DFT results

Within PBEsol, Sn4GeTe5 [No. 166] is found to have a unit-cell edge length a of 4.388 angstrom, a unit cell dimension c of 53.90 angstrom, a density of 6.572 g/cc and a mean nearest-neighbour distance of 3.092 angstrom. Within WC, VNi2Si2 [No. 139] (constrained to the TaNi2Si2 lattice) is found to have an average DOS within approximately ±0.2 eV of the Fermi level of 0.656 states/eV per atom, a spin polarization ratio near the Fermi energy of -20.98 % and a largest local magnetic moment (spin contribution) of 0.766 Bohr magnetons. SbSeCl [No. 186] was studied in r2SCAN+D3(BJ), where its E_form equals -0.6 eV/atom. Within PBEsol, ReRh2 [No. 63] (P = 5 GPa) is found to have a theoretical bandgap of 0.0 eV. In4Ga3P3As4 [No. 160] was studied in revTPSS (remark: doubtful: it includes the strain energy of another functional's geometry), where its E_form equals -0.2 eV/atom. Within HSE06, ZrTiSi2 [No. 26] is found to have an average DOS within approximately ±0.2 eV of the Fermi level of 0.195 states/eV per atom. Within LDA, Ca2PtP [Amm2] is found to have a mean atomic volume of 22 Å³/atom. Within PBEsol+D3(BJ), Tl3In2P3S3 [No. 25] (remark: doubtful: it includes the strain energy of another functional's geometry) is found to have an In5P3S3–Tl5P3S3 mixing energy (Pmm2 endmembers as reference) of 8.942 meV atom⁻¹. rutile MoO2 [No. 136] was studied in PBEsol (remark: without LO-TO splitting), where its highest-frequency Γ mode without LO–TO splitting equals 618 cm-1. When MoO2 (monoclinic, P21/c) is measured, the highest zone-centre phonon is 740 cm⁻¹ (film, Raman spectroscopy). Within SevenNet-0 (machine-learned potential), BeZn3S4 [No. 215] is found to have an E_form of -0.9 eV/atom. Within SG4, CdSiF6 [No. 148] is found to have a static k value of 5. Within r2SCAN, Heusler NbCo2Al [No. 225] (+1.6% biaxial (001) strain at constant perpendicular cell length) is found to have a wavenumber of the lowest-lying optical phonon at the Brillouin zone centre (negative if imaginary) of 208.2 cm-1. Within r2SCAN, Li2Mg2TlGaO6 [No. 5] (-0.75% (001) biaxial strain) is found to have a mean atomic volume of 10 Å³/atom. Within HSE06, ZnPt2Si2 [No. 12] is found to have an average DOS within approximately ±0.4 eV of the Fermi level of 0.218 states/eV per atom. Within r2SCAN, MgCuAl4 [No. 12] (constrained to the MgAgAl4 lattice) is found to have a wavenumber of the lowest-lying optical phonon at the Brillouin zone centre (negative if imaginary) of 39.68 cm-1. Within PBEsol, HfZn2Ge [P4/mmm] is found to have an elastic-constant Debye temperature T_D of 323.4 K. Within r2SCAN, SnGeSi4 [P3m1] is found to have a hole effective mass m_h* harmonically averaged over directions of 0.172 m_0. Within GFN1-xTB (tight binding), B2NP [No. 160] (remark: without LO-TO splitting) is found to have a highest-frequency Γ mode without LO–TO splitting of 1011 cm-1. NbF4 [I4/mmm] (+1% uniaxial strain along [100]) was studied in rVV10, where its mean atomic volume equals 14 Å³/atom. Ca4MgAg [No. 123] was studied in AM05, where its E_form equals -0.1 eV/atom. CsBe2BO3F2 [No. 155] was studied in LDA (remark: doubtful: it includes the strain energy of another functional's geometry), where its E_form equals -3.1 eV/atom. Within HSE06, PbNbP2O8 [No. 12] (constrained to the BaNbP2O8 lattice) (remark: doubtful: a missing or small moment may come from starting with too little spin, or none) is found to have a theoretical bandgap of 0.0 eV. Within HSE06, MgCdZnTe3 [No. 1] is found to have a theoretical E_g^dir of 2.372 eV. Zn2GeS4 [No. 121] was studied in PBEsol, where its density equals 3.808 g/cc, its mean nearest-neighbour distance equals 2.257 angstrom, its unit-cell edge length a equals 5.389 angstrom, its unit cell dimension c equals 9.960 angstrom and its ⟨d⟩ from the Zn site to its 4 NNs equals 2.322 angstrom. Within HSE06+D3, AuC2N3 [Cmcm] (+2.4% biaxial strain in the (001) plane, other dimensions held) is found to have a mean nearest-neighbour distance of 1.312 angstrom, a minimum first-shell coordination distance d_min of Au of 1.954 angstrom and a distance from gold to the furthest atom in its first coordination sphere of 1.954 angstrom. Na2HgGeSe4 [No. 121] was studied in HSE06, where its mean atomic volume equals 25 Å³/atom. Within PBEsol, AuPdIn2 [No. 6] (remark: doubtful: it relaxed to a cell whose proportions differ from the given one's by over 8%) is found to have a bulk modulus of 102 GPa. Ti2NbSb [No. 123] was studied in PBEsol, where its mean atomic volume equals 18 Å³/atom. Within HSE06, CaZrPt2Al [No. 119] is found to have an average DOS within approximately ±0.2 eV of the Fermi level of 0.600 states/eV per atom. CsBe4P3 [No. 123] (P = 16 GPa) was studied in HSE06, where its unit-cell edge length a equals 3.475 angstrom, its unit cell dimension c equals 9.261 angstrom, its density equals 3.889 g/cc, its mean nearest-neighbour distance equals 2.245 angstrom, its minimum first-shell coordination distance d_min of Be equals 2.085 angstrom and its distance from beryllium to the furthest atom in its first coordination sphere equals 2.678 angstrom. D03 Cu3Al was studied in PET-OMAD-S (machine-learned potential), where its mean atomic volume equals 12 Å³/atom. Within r2SCAN, WInO4 [No. 65] (+2% (001) biaxial strain) is found to have an average DOS within approximately ±0.2 eV of the Fermi level of 0.173 states/eV per atom, a ΔE vs. the undeformed cell of 9.237 meV atom⁻¹ and an average in-plane stress (σ_xx + σ_yy)/2 (tensile > 0) of 6.147 GPa.